First-principles data

ordered Sn0.5Si0.5O2 (space group Imm2) by rigid-ion Morse (force field) (remark: without LO-TO splitting) => highest phonon wavenumber at q = 0 (without LO–TO splitting) 1025 cm-1
hexagonal-diamond germanium (space group P63/mmc), [11-20] axis strained uniaxially by -0.5% by GFN1-xTB (tight binding) (remark: without LO-TO splitting) => highest phonon wavenumber at q = 0 (without LO–TO splitting) 234 cm-1 [experiment: unstrained Ge (4-layer polytype, P63/mmc): highest zone-centre phonon = 299 cm⁻¹ (powder, Raman)]
ordered GaTe0.25Se0.75 (space group P3m1), (0001) plane strained biaxially by -2% by PBE+D3(BJ) (remark: without LO-TO splitting) => highest phonon wavenumber at q = 0 (without LO–TO splitting) 303 cm-1
Ca2ZnN2 (space group I4/mmm), on the lattice of Sr2ZnN2 by PBEsol (remark: without LO-TO splitting) => highest phonon wavenumber at q = 0 (without LO–TO splitting) 632 cm-1
ordered Zr0.5Ti0.5PdSn (space group P-4m2), pressure: 6 GPa by PBEsol (remark: without LO-TO splitting) => highest phonon wavenumber at q = 0 (without LO–TO splitting) 247 cm-1
CuAu-ordered GaAlAs2 (space group P-4m2), +2% uniaxial strain along [001], other dimensions held by GFN1-xTB (tight binding) (remark: without LO-TO splitting) => highest phonon wavenumber at q = 0 (without LO–TO splitting) 320 cm-1
Ti3Si3N8 (space group P-6) by PET-OMat-S+D3(BJ) (machine-learned potential) (remark: without LO-TO splitting) => highest phonon wavenumber at q = 0 (without LO–TO splitting) 955 cm-1
zinc-blende HgSe (space group F-43m) by PBE+D4 (remark: without LO-TO splitting) => highest phonon wavenumber at q = 0 (without LO–TO splitting) 123 cm-1 [experiment: highest zone-centre phonon = 133 cm⁻¹ (90 K, Raman scattering)]
MnBi2Te4, 2D form by r²SCAN (remark: without LO-TO splitting) => highest phonon wavenumber at q = 0 (without LO–TO splitting) 159 cm-1
t-zirconia, (001) plane strained biaxially by +2.4% by PET-OMAD-S (machine-learned potential) (remark: without LO-TO splitting) => highest phonon wavenumber at q = 0 (without LO–TO splitting) 617 cm-1 [experiment: unstrained ZrO2 (tetragonal, P42/nmc): highest zone-centre phonon = 648 cm⁻¹ (powder, Raman spectroscopy)]
B1 zirconium nitride by PBE (remark: without LO-TO splitting) => highest phonon wavenumber at q = 0 (without LO–TO splitting) 477 cm-1
HfNb2TiC4 (space group C2/m) by MACE-MPA-0 (machine-learned potential) (remark: without LO-TO splitting) => highest phonon wavenumber at q = 0 (without LO–TO splitting) 694 cm-1